Crystal & Space group & Case & Method & Remark & Result & lab value \\
\hline
Hf$_2$ZrCo$_3$Zn$_3$In$_3$ & Imm2, no. 44 & - & DFT-r2SCAN & - & mean atomic volume 16.0 A^3/atom & - \\
MoPt2Zn & P4/mmm & on the lattice of MoRh2Zn & DFT-HSE06 & - & lowest zone-centre optic mode frequency (negative when imaginary) 112.0 cm^-1 & - \\
half-Heusler TiPtGe & - & - & evGW@r2SCAN & - & calculated E$_g$ 1.41 eV & - \\
K$_2$ZnZrS$_4$ & P2/m, no. 10 & - & DFT (LDA) & - & mean atomic volume 21.3 A^3/atom & - \\
Ta$_4$Mo & R$\bar{3}$m, no. 166 & - & EAM (force field) & - & elastic stiffness c44 69.88 GPa; VRH Poisson's ratio 0.330; longitudinal sound velocity v$_l$ (polycrystalline) 4.436 km/s; polycrystalline transverse sound velocity 2.232 km/s; Debye temperature Θ$_D$ from the average sound velocity 287.2 K & - \\
Ti$_8$Fe$_3$Ni & P422, no. 89 & - & DFT-HSE06 & - & electronic density of states near the Fermi level (within about 0.4 eV) 0.612 states/eV per atom & - \\
CdZn3O4 & R-3m & - & DFT-PBEsol & - & Hill shear modulus 60.17 GPa; VRH Young's modulus 162.1 GPa; elastic stiffness c11 256.0 GPa; elastic stiffness c12 140.0 GPa; elastic stiffness c13 128.6 GPa & - \\
In$_5$N$_4$As & Imm2, no. 44 & - & DFT-r2SCAN & - & lowest zone-centre optic mode frequency (negative when imaginary) 58.28 cm^-1 & - \\
BeZn$_2$HgTe$_4$ & P$\bar{4}$2m, no. 111 & - & DFT-PBEsol & - & lowest zone-centre optic mode frequency (negative when imaginary) 35.82 cm^-1 & - \\
LaSF & P-6m2 & - & r2SCAN+D3(BJ) & - & calculated E$_g$ 2.02 eV & LaSF (tetragonal, PbFCl type, P4/nmm): optical gap = 3.0 eV (diffuse reflectance) \\
MoNi & Pmma, no. 51 & +6.75% shear strain between [001] and [100] & PET-MAD-S 1.6 (machine-learned potential) & - & lowest zone-centre optic mode frequency (negative when imaginary) 91.54 cm^-1 & - \\
BeHg3Te4 & I-42m & - & DFT-PBEsol & - & largest normal-mode wavenumber at the simulation cell's Brillouin-zone center 426.4 cm^-1 & - \\
W$_8$Hg & I4/mmm, no. 139 & - & HSE12s & - & electronic density of states near the Fermi level (within about 0.2 eV) 0.566 states/eV per atom & - \\
InAlY2Br8 & P-1, #2 & - & DSH & - & calculated E$_g$ 3.27 eV & - \\
Cd$_2$Zn$_2$SeS$_3$ & C2, no. 5 & - & DFT-r2SCAN & - & average Cd-site bond length (4 nearest neighbors) 2.569 angstrom & - \\
TaNb3Ru6 & Amm2 & - & PET-OMat-S (machine-learned potential) & - & mean atomic volume 15.9 A^3/atom & - \\
Sc2Cu2S2TeSe & Cm & - & DFT-HSE06 & without LO-TO splitting & maximum zone-center phonon frequency (no LO-TO splitting) 318 cm^-1 & - \\
ZrAu & P4/nmm, no. 129 & - & PET-OMAD-S (machine-learned potential) & - & mean atomic volume 19.3 A^3/atom & - \\
Zr$_2$N$_2$Te & P6$_3$/mmc, no. 194 & -1% biaxial strain in the (0001) plane & DFT (LDA) & - & electronic density of states near the Fermi level (within about 0.2 eV) 0.122 states/eV per atom & - \\
ZrTi$_2$SnS$_8$ & P2/m, no. 10 & +1.5% biaxial strain in the (001) plane, other dimensions held & HSE12s & - & calculated E$_g$ 0.68 eV & - \\
Ti$_2$Pd$_3$ & C2/m, no. 12 & - & AM05 & - & electronic density of states near the Fermi level (within about 0.4 eV) 0.977 states/eV per atom & - \\
FePt$_2$Ni & P4/mmm, no. 123 & -0.5% biaxial strain in the (001) plane & DFT (LDA) & - & electronic density of states near the Fermi level (within about 0.2 eV) 1.097 states/eV per atom; mean Fermi velocity ⟨v$_F$⟩ 2.824 10⁵ m/s; spin polarization near E$_F$ -55.19 %; maximum local spin moment 2.925 μ_B; strain energy 0.746 meV per atom; direction-averaged in-plane stress σ$_{ip}$ (positive for tension) -1.768 GPa & - \\
TaAu$_4$ & I4/m, no. 87 & - & SG4 & - & mean atomic volume 16.9 A^3/atom & - \\
RuO2 & P42/mnm & - & DFT-r2SCAN & - & cell parameter a 4.479 angstrom; c lattice constant 3.107 angstrom; mass per unit volume 7.088 g/cm3; mean nearest-neighbour (NN) spacing 1.934 angstrom; minimum first-shell coordination distance d$_{min}$ of O 1.934 angstrom; d$_{max}$ from O to its first coordination shell 1.984 angstrom & a = 4.51, c = 3.11 Å (tetragonal), density = 7.05 g/cm³ (tetragonal, 298 K) \\
Ba$_2$SrAs$_2$ & P$\bar{3}$m1, no. 164 & +1.5% biaxial strain in the (0001) plane & PET-OMAD-S (machine-learned potential) & - & lowest zone-centre optic mode frequency (negative when imaginary) 66.11 cm^-1 & - \\
In$_3$Al$_2$P$_4$N & R3m, no. 160 & - & DFT-HSE06 & - & calculated minimum direct band gap 0.209 eV & - \\
WSnS2Se2 & R3m & - & DFT-r2SCAN & - & electronic density of states near the Fermi level (within about 0.2 eV) 0.142 states/eV per atom & - \\
Sr$_2$MnCdO$_2$Se$_2$ & Cm, no. 8 & on the lattice of Sr2MnZnO2Se2 & DFT-HSE06 & - & magnetization M 0.00 Bohr magnetons per atom & - \\
Ruddlesden-Popper Sr$_2$TiO$_4$ & - & - & DFT-PBEsol & - & static dielectric constant κ 63.2 & static permittivity = 42 (polycrystal, microwave dielectric measurement) \\
In$_3$P$_2$As & P$\bar{4}$m2, no. 115 & - & DFT-PBEsol & - & Hill shear modulus 30.26 GPa; VRH Young's modulus 78.27 GPa; elastic stiffness c11 110.4 GPa; elastic stiffness c12 29.10 GPa; elastic stiffness c13 49.82 GPa & - \\
Sr2Ca2SbBiO & I4mm & +1% uniaxial strain along [001] & r2SCAN+D4+SOC & - & strain energy 0.642 meV per atom; uniaxial normal stress (compression negative) 0.723 GPa & - \\
BaHfAu$_2$Ga$_2$ & Amm2, no. 38 & - & BEEF-vdW & - & mean atomic volume 23.6 A^3/atom & - \\